ordered ZnSn₀.₅Ge₀.₅O₃ [R3] / LDA / hole conductivity effective mass (directional harmonic mean) 2.846 m0
CdSnO3 [C2/m], -3.6% biaxial strain in the (001) plane, other dimensions held / GGA-PBEsol (remark: doubtful) / hole conductivity effective mass (directional harmonic mean) 3.362 m0 / total energy per atom referenced to zero strain 31.56 meV atom⁻¹
tetragonal BaTiO₃ [P4mm], under uniaxial strain of -0.5% in the [100] direction / optB86b-vdW (remark: doubtful) / hole conductivity effective mass (directional harmonic mean) 1.237 m0
Mg₃P₂ [Pn3̄m], -0.75% (111) biaxial strain / GGA-PBE / unit cell dimension a 5.999 Å / ρ 2.075 g/cm³ / average nearest-neighbor distance ⟨dNN⟩ 2.591 Å / minimum distance from P to its nearest neighbors 2.589 Å / d_max from P to its first coordination shell 2.609 Å / perpendicular strain ε⊥ along the (111) normal 0.422 % [lab value: unstrained Mg3P2 (Pn-3m): a = 5.92 Å (diffraction); unstrained Mg3P2 (anti-Mn2O3 type, Ia-3): density = 2.06 g/cm³ (298 K)]
Na₆SbBi [P6̄m2], under uniaxial strain of +1% in the [0001] direction / GGA-PBEsol (remark: doubtful: the gap is so narrow that the bands may be crossed or inverted) / calculated bandgap energy 0.02 eV
ordered CoGe₀.₂₅Si₀.₇₅ [P2₁] / GGA-PBE / D(E) averaged from about 0.4 eV below to about 0.4 eV above EF 0.399 states/eV per atom
K₅AuPSb [P6₃mc] / LDA / electron band mass 0.26 m0
SrTiO₃ [R3m] / GGA-PBE / bulk modulus B0 129 GPa [lab value: SrTiO3 (Pm-3m): bulk modulus = 179 GPa]
CrN [I4/mmm], at 5 GPa / r²SCAN (remark: doubtful) / D(E) averaged from about 0.4 eV below to about 0.4 eV above EF 0.114 states/eV per atom
NaCrO₂ [C2/m], +2.25% shear deformation between [010] and [001] / r²SCAN / total magnetic moment per atom 0.00 μ_B/atom
YAlO₃ [Imma] / GGA-PBEsol / hole conductivity effective mass (directional harmonic mean) 0.985 m0 / GH 104.2 GPa / Young's modulus E in the Hill approximation 266.4 GPa / Poisson's ratio from the Hill-averaged bulk and shear moduli 0.278 / polycrystalline longitudinal sound velocity 7.925 km/s [lab value: YAlO3 (Pnma): longitudinal speed of sound = 8.127 km/s (isotropic value from measured K)]
ordered In₀.₅Al₀.₅Bi [R3m], -0.8% (0001) biaxial strain / GGA-PBEsol / unit cell dimension a 4.578 Å / cell length c 22.72 Å / ρ 6.765 g/cm³ / average nearest-neighbor distance ⟨dNN⟩ 2.779 Å / minimum distance from In to its nearest neighbors 2.854 Å / d_max from In to its first coordination shell 2.896 Å